Computed values

1. VBr3, sheet: PBE maximum local spin moment 1.894 Bohr magnetons
2. Mg2VBr6 (P-31m): PBEsol maximum local spin moment 2.585 Bohr magnetons
3. Cu2MnSiS4 (Pmn21): HSEsol maximum local spin moment 4.445 Bohr magnetons; vs experiment: ordered moment 4.1 μB (for Mn, give or take 0.1, at 2 K, by neutron diffraction, on a powder)
4. CrVO4 (I41md): PBE maximum local spin moment 2.452 Bohr magnetons; vs experiment: CrVO4 (CrVO4 type, Cmcm): ordered moment 2.1 μB (for Cr, neutron diffraction)
5. Cr2SeTe (P4mm), sheet, 3-layer slab: rev-vdW-DF2 maximum local spin moment 0.373 Bohr magnetons
6. CoCO3 (R-3c), neutral vacant Co site, supercell of 30 atoms: PBEsol (remark: not the ground state) maximum local spin moment 2.657 Bohr magnetons
7. rock-salt BaS (Fm-3m), neutral vacant S site, supercell of 32 atoms: r²SCANh maximum local spin moment 0.020 Bohr magnetons
8. DyVO4 (I41/amd): HSEsol maximum local spin moment 4.920 Bohr magnetons; vs experiment: ordered moment 9 μB (for Dy, 1.85 K)
9. Li4Nb3Mn3Te2O16 (Cm): LAK (remark: not the ground state) maximum local spin moment 4.496 Bohr magnetons
10. KCrP2S7 (C2): PBE maximum local spin moment 2.610 Bohr magnetons
11. NaZnAs (P4/nmm), neutral vacant Zn site, supercell of 24 atoms: revPBE+D3(BJ) maximum local spin moment 0.000 Bohr magnetons
12. francisite (Cu3BiSe2O8Cl): PBE+D3(BJ) maximum local spin moment 0.603 Bohr magnetons
13. TiCrBr2Cl4, sheet: PBEsol maximum local spin moment 2.815 Bohr magnetons
14. InFeO3 (R32): vdW-DF maximum local spin moment 3.812 Bohr magnetons
15. HfTiVN3 (Imm2), (010) surface, 4.4 Å film: optB88-vdW (remark: doubtful) maximum local spin moment 0.736 Bohr magnetons
16. AlBN2 (Cm), C incorporated on the N sublattice (site 5 of 6), 1 out of 18: rev-vdW-DF2 maximum local spin moment 0.321 Bohr magnetons
17. VO2(R), (001) facet, d_slab = 4.2 Å: HSE06 maximum local spin moment 0.959 Bohr magnetons
18. FeTaO4 (Cmcm): PBE+U maximum local spin moment 4.242 Bohr magnetons; vs experiment: FeTaO4 (P42/mnm): ordered moment 2.96 μB (for Fe, 77 K)
19. Ba2RuSnO6 (Fm-3m): r²SCAN+rVV10 maximum local spin moment 1.527 Bohr magnetons
20. shandite Co3Sn2S2: HSE06 maximum local spin moment 0.540 Bohr magnetons; vs experiment: ordered moment 0.33 μB (rhombohedral shandite, single crystal, for Co, 10 K, SQUID hysteresis loop)
21. GaAl7N8 (Pm), C incorporated on the N sublattice (site 2 of 8), doped with 6.25% carbon: PBEsol maximum local spin moment 0.280 Bohr magnetons
22. NaCoZr2F11 (C2/m): PBEsol maximum local spin moment 2.638 Bohr magnetons
23. Mn2V2O7 (C2/m): r²SCAN maximum local spin moment 3.833 Bohr magnetons; vs experiment: Mn2V2O7 (alpha, triclinic, P-1): ordered moment 5.19 μB (single crystal, for Mn, 4 K, single-crystal neutron diffraction refinement)
24. LaIn2N3 (P-3m1), neutral vacant La site, supercell of 24 atoms: r²SCAN+D4 maximum local spin moment 0.360 Bohr magnetons